Calculated properties

Al1 H1 Si1 Sr1 [P3m1], (0001) plane strained biaxially by -1.5%
functional: PBEsol
lattice constant a: 4.141 Å
lattice parameter c: 4.849 Å
density: 3.314 g/cc
nearest-neighbor distance averaged over all atoms: 2.097 Å
shortest Al–X distance (X in the first shell): 1.759 Å
longest Al bond length in the first coordination shell: 1.759 Å
lab value: unstrained Al1 H1 Si1 Sr1 (P3m1): a = 4.214, c = 4.952 Å (powder)

Be1 Se2 Zn1 [R3m]
functional: PBEsol
lattice constant a: 3.810 Å
lattice parameter c: 18.75 Å
density: 4.910 g/cc
nearest-neighbor distance averaged over all atoms: 2.279 Å
shortest Zn–X distance (X in the first shell): 2.393 Å
longest Zn bond length in the first coordination shell: 2.427 Å

L12 Pd$_3$Pb
functional: PBEsol
lattice constant a: 4.038 Å
density: 13.28 g/cc
nearest-neighbor distance averaged over all atoms: 2.855 Å
lab value: a = 4.031 Å (296 K, powder XRD), density 13.32 g/cm³ (synthetic)

CuAu-ordered GaAlN$_2$, (001) plane strained biaxially by +1%
functional: PBEsol
lattice constant a: 3.175 Å
lattice parameter c: 4.377 Å
density: 4.695 g/cc
nearest-neighbor distance averaged over all atoms: 1.915 Å
shortest Ga–X distance (X in the first shell): 1.955 Å
longest Ga bond length in the first coordination shell: 1.955 Å